Calculated properties

When Cs2ReCl4F2 (space group C2/m) is calculated with r²SCAN+rVV10, the volume is 26.0 Å³/atom. When TlBa2UO6 (space group Fm-3m) (without spin polarization) is calculated with r²SCAN+U, the volume is 17.4 Å³/atom. We ran r²SCAN on TiNiP (space group Pnma) and found that its bulk modulus is 205 GPa. When TlB2F7 (space group P3_1) is calculated with r²SCAN, the calculated least direct gap is 6.92 eV. We ran HSE06 on K2NaLuF6 (space group I4/m) and found that its calculated band gap is 8.46 eV. We ran r²SCAN+rVV10 on RbOH·H2O (space group Cmc2_1) and found that its formation energy is -1.31 eV/atom. Experimentally, RbOH(H2O) (phase not stated) has a formation enthalpy of -177.8 kcal/mol (298 K). We ran r²SCAN+D3 on SbAsF8 (space group P1) and found that its density is 3.78 g/cm³ and its energy above competing phases is 15 meV/atom. We ran r²SCAN+U on Cs3MnF5 (space group P4/mmm) and found that its formation energy is -2.97 eV/atom. When BaNiCuP4 (space group I-4m2) is calculated with r²SCAN, the density is 5.02 g/cm³, the energy above competing phases is 8 meV/atom, the cohesive energy is 4.11 eV/atom and the states at Fermi level is 0.19 per eV per atom. When LiMn2VO6 (space group R3) is calculated with r²SCAN+rVV10, the net magnetic moment is 0.80 μB/atom. When BaCoN (space group P63/mmc) is calculated with r²SCAN, the volume is 24.1 Å³/atom. We ran PBE on Sc2NiB6 (space group Cmmm) and found that its volume is 9.2 Å³/atom. When phosphorus trichloride (PCl3) (space group P-1) is calculated with DD-RSH-CAM, the calculated excess of the least direct gap over the band gap by DD-RSH-CAM is 0.27 eV. When Ni6Ge2As (space group P-62m) (without spin polarization) is calculated with r²SCAN, the calculated band gap is 0.00 eV. When double perovskite Nd2NiRuO6 is calculated with r²SCAN+U (remark: 4f levels left out), the calculated least direct gap is 0.67 eV. We ran HSE06 on bismoclite (bismuthyl chloride) and found that its net magnetic moment is 0.00 μB/atom. We ran PBE on KAu2 (space group Fd-3m) and found that its net magnetic moment is 0.00 μB/atom. We ran r²SCAN on nickel hydride (NiH) (space group Pm-3m) and found that its largest atomic moment is 0.31 μB, its magnetisation is 0.23 T, its size of the spin polarisation at Fermi level is 61 % and its lead of parallel spins over the best other order is 14 meV per magnetic atom. When tribasic sodium phosphate (Na3PO4) (space group I-42m) is calculated with a learned potential, harmonic, on a structure that the potential relaxed and DFT didn't, the lowest optical phonon at Γ (negative if imaginary) by a learned potential is 136 cm⁻¹, the highest phonon at Γ without the LO shift by a learned potential is 1023 cm⁻¹, the lowest phonon among the waves that double the cell (negative if imaginary) by a learned potential is 25 cm⁻¹, the most imaginary phonon (negative, or 0 if there is none) by a learned potential is 0 cm⁻¹, the top of the phonon spectrum by a learned potential is 1106 cm⁻¹ and the mean phonon frequency by a learned potential is 404 cm⁻¹. When CaMg3SiN4 (space group I41/a) is calculated with r²SCAN, the density is 3.02 g/cm³, the energy above competing phases is -31 meV/atom and the cohesive energy is 4.65 eV/atom. When ScPtGe (space group Pnma) is calculated with r²SCAN, the density is 9.97 g/cm³, the energy above competing phases is -98 meV/atom, the cohesive energy is 5.68 eV/atom and the states at Fermi level is 0.37 per eV per atom. We ran PBE on CrIr3 (space group P63/mmc) and found that its largest atomic moment is 0.96 μB, its magnetisation is 0.13 T, its size of the spin polarisation at Fermi level is 35 % and its lead of parallel spins over the best other order is 6 meV per magnetic atom. When PdSe2Cl6 (space group C2/c) is calculated with r²SCAN+rVV10, the volume is 26.2 Å³/atom. Measurements on it find a volume of 26.91 Å³/atom (diffraction). We ran r²SCAN+D4 on TiNb2Br6 (space group P1) and found that its calculated band gap is 0.93 eV. We ran HSEsol on SrCa3S4 (space group Cmmm) and found that its volume is 23.5 Å³/atom. When NbI2Br2 (space group P-1) is calculated with r²SCAN+D4, the volume is 33.9 Å³/atom. When KLiFeSe2 (space group I-4m2) is calculated with r²SCAN, the largest atomic moment is 3.28 μB, the magnetisation is 0.00 T and the lead of parallel spins over the best other order is -122 meV per magnetic atom. When strontium monobromide (SrBr) (space group Ibam) is calculated with r²SCAN, the formation energy is -1.65 eV/atom. We ran r²SCAN+rVV10 on HgTa2S4 (space group R-3m) and found that its density is 7.94 g/cm³, its cohesive energy is 5.27 eV/atom and its states at Fermi level is 0.57 per eV per atom. When Cs2AgCrI6 (space group Fm-3m) is calculated with r²SCAN+rVV10, the volume is 37.8 Å³/atom. When YbMnSi (space group P4/nmm) is calculated with r²SCAN, the formation energy is -0.58 eV/atom. We ran HSE06 on Na2HfSe3 (space group C2/m) and found that its formation energy is -1.47 eV/atom.